At the r2SCAN meta-GGA level, CrIr₂Zn [P4/mmm] shows a theoretical Eg of 0.00 eV.
At the EV93 level, C₁₂H₁₂CrO₆ [R3] (1.5 GPa) shows a theoretical Eg of 3.32 eV.
At the r²SCAN0 level, SnGe₂C₃Si₂ [P1] shows a theoretical Eg of 1.37 eV.
According to vdW-DF2, GaAl₂N₂As [P3m1] has a theoretical Eg of 0.00 eV.
At the HSE06 hybrid DFT level, CO₂ [P4₂/mnm] shows a theoretical Eg of 8.43 eV.
At the HSE06 hybrid DFT level, Co₃Ge [Fm3̄m] shows a theoretical Eg of 0.00 eV.
At the HSEsol level, MgCdAgInS₄ [Cm] (sheared by +1.8% between the [001] and [010] axes) shows a theoretical Eg of 1.43 eV.
At the HSE06 hybrid DFT level, Pb2Sn2MgS5 [R3m] (at 6 GPa) shows a theoretical Eg of 0.00 eV.
According to HSE06 hybrid DFT, PbHg₃SSe₃ [P3m1] has a theoretical Eg of 0.75 eV.
At the HISS level, Fe₃Ga₂Si₄ [Cmcm] shows a theoretical Eg of 0.00 eV.
At the AM05 level, HfZrTiSiO₈ [I4̄] shows a theoretical Eg of 3.21 eV.
According to HISS, HfTiAu₂ [C2/m] (+3.6% [100] uniaxial strain) has a theoretical Eg of 0.00 eV.
At the r²SCAN+D3(BJ) level, Al₃B₃As₄Sb₂ [P3m1] shows a theoretical Eg of 0.00 eV.
According to HSE06 hybrid DFT, Ti [P6/mmm] (+2.4% shear strain between [11-20] and [1-100]) has a theoretical Eg of 0.00 eV. As measured, unstrained Ti (P63/mmc) has a band gap of 0 eV (a metal, no gap).
At the r²SCAN+D4 level, Mg₂CdZn₂Se₅ [I4̄m2] (+1.2% [100] uniaxial strain) shows a theoretical Eg of 2.06 eV.
At the r²SCAN+rVV10 level, ZrSnPt₂Se₈ [P1] shows a theoretical Eg of 0.68 eV.